DFT results

DFT-r2SCAN gives NaNbO3 in P63/m a density of 4.06 g/cm³ and a cohesive energy of 5.89 eV/atom. In the lab, NaNbO3 (orthorhombic, Pbcm) shows a density of 4.55 g/cm³. rev-vdW-DF2 predicts that PbSnBr4 in P21 has an energy of formation of -0.85 eV per atom. r2SCAN+U gives monoclinic Cu2NiAlO4 (copper nickel aluminum oxide) in P2/m, no. 10 a largest atomic moment of 1.46 μB, a magnetisation of 0.14 T, a size of the spin polarisation at Fermi level of 100 % and a lead of parallel spins over the best other order of 49.3 meV per magnetic atom. DFT-r2SCAN gives monoclinic Ni3SnP6 (nickel tin phosphide) in P2/m, no. 10 a net moment of 0.00 μB per atom. DFT-r2SCAN gives orthorhombic Pb2O(O2) in Pcc2, no. 27 an energy of formation of -0.85 eV per atom. As measured, Pb2O(O2) (P21/c) has a formation enthalpy of -491.7 kJ/mol (298 K). r2SCAN0 predicts that orthorhombic CsKCa2F6 (cesium potassium calcium fluoride) in Imm2, no. 44 has a calculated least direct gap of 10.14 eV, a density of 3.47 g/cm³ and an energy above competing phases of 16 meV/atom. r2SCAN+U+rVV10 predicts that InCrF5 in P-1 has an energy of formation of -2.73 eV per atom. r2SCAN+U+rVV10 gives cubic KNiCrF6 (potassium nickel chromium fluoride) in F-43m, no. 216 a net moment of 0.56 μB per atom. DFT-r2SCAN gives BaCo2P4 in I4/mmm a density of 5.22 g/cm³, an energy above competing phases of 69 meV/atom, a cohesive energy of 4.26 eV/atom and a states at Fermi level of 0.47 per eV per atom. r2SCAN+U+rVV10 gives monoclinic VPO4·2H2O in P21/c, no. 14 a volume of 9.3 Å³ per atom. r2SCAN+U predicts that hexagonal BaFe2O4 (barium monoferrite) in P-62m, no. 189 has a volume of 15.8 Å³ per atom. Experimentally, BaFe2O4 (Cmc21) has a volume of 15.40 Å³/atom (diffraction). r2SCAN+U predicts that BeCrO4 in Cc has a net moment of 0.00 μB per atom. r2SCAN+U gives tetragonal Mg12Mn2GeO16 in I4/mmm, no. 139 a largest atomic moment of 4.18 μB, a magnetisation of 0.00 T and a lead of parallel spins over the best other order of -41.1 meV per magnetic atom. DFT-r2SCAN gives cubic intermetallic ScRh2Al in Fm-3m, no. 225 a bulk modulus of 180 GPa, a shear modulus of 96 GPa and a Young's modulus of 244 GPa. r2SCAN+U gives tetragonal CuNiO2 (copper nickel oxide) in P4/mmm, no. 123 a density of 6.99 g/cm³, an energy above competing phases of 95 meV/atom and a states at Fermi level of 0.35 per eV per atom. DFT-PBE gives rhombohedral NiMo2O7 (nickel molybdenum oxide) in R-3, no. 148 a volume of 19.2 Å³ per atom. DFT-r2SCAN predicts that NaSr2LaTe4 in Pm has a calculated band gap of 1.07 eV. a learned potential, harmonic, on a structure that the potential relaxed and DFT didn't gives monoclinic NaSb (sodium antimonide) in P21/c, no. 14 (element: Na) a lowest optical phonon at Γ (negative if imaginary) by a learned potential of 26 cm⁻¹, a highest phonon at Γ without the LO shift by a learned potential of 180 cm⁻¹, a lowest phonon among the waves that double the cell (negative if imaginary) by a learned potential of 19 cm⁻¹, a most imaginary phonon (negative, or 0 if there is none) by a learned potential of 0 cm⁻¹, a top of the phonon spectrum by a learned potential of 184 cm⁻¹ and a mean phonon frequency by a learned potential of 113 cm⁻¹. DFT-HSE06 gives cubic Ac2MgSiO6 in Fm-3m, no. 225 a net moment of 0.00 μB per atom. r2SCAN+U+rVV10 gives cubic cesium manganese fluoride a net moment of 0.00 μB per atom. r2SCAN+rVV10 gives antifluorite potassium hexachloroplatinate a volume of 25.0 Å³ per atom. Measurements on it find a volume of 25.00 Å³/atom (20 K, diffraction). DFT-r2SCAN predicts that hexagonal Ba6GeN3 in P63/m, no. 176 has a density of 4.63 g/cm³, a cohesive energy of 3.60 eV/atom and a states at Fermi level of 0.036 per eV per atom. DFT-r2SCAN gives CrPt3 in P63/mmc a bulk modulus of 227 GPa. DFT-r2SCAN gives orthorhombic Co2CuGe2 (cobalt copper germanide) in Pmma, no. 51 a magnetisation μ0M in r2SCAN of 0.16 T. a learned potential, which relaxed it where DFT didn't gives hexagonal Ni4BP in P-6, no. 174 a volume, as a learned potential alone relaxes it of 9.66 Å³ per atom, a formation energy, as a learned potential alone relaxes it of -0.433 eV per atom and an energy above rivals, as a learned potential alone relaxes it of 11 meV per atom. DFT-PBE predicts that trigonal Ag3V3O8 (silver vanadium oxide) in P-3, no. 147 has an energy of formation of -1.58 eV per atom. DFT-PBE predicts that tetragonal NaCoAlH5 (sodium cobalt aluminum hydride) in P4/nmm, no. 129 has a volume of 8.2 Å³ per atom. DFT-r2SCAN predicts that monoclinic PbLuO2Cl in P21/m, no. 11 has a net moment of 0.00 μB per atom. r2SCAN+rVV10 gives trigonal Si4BiAs5 in P-3m1, no. 164 a volume of 24.6 Å³ per atom. r2SCAN+U+rVV10 predicts that orthorhombic KTiCl3 (potassium titanium chloride) in Pnma, no. 62 has a density of 2.60 g/cm³ and an energy above competing phases of -15 meV/atom. DFT-r2SCAN gives tetragonal intermetallic FeNi2Zn in I4/mmm, no. 139 a volume of 11.4 Å³ per atom. r2SCAN+U predicts that triclinic Cs3NiO2(O2) in P-1, no. 2 has a density of 4.83 g/cm³, an energy above competing phases of 35 meV/atom and a states at Fermi level of 0.32 per eV per atom.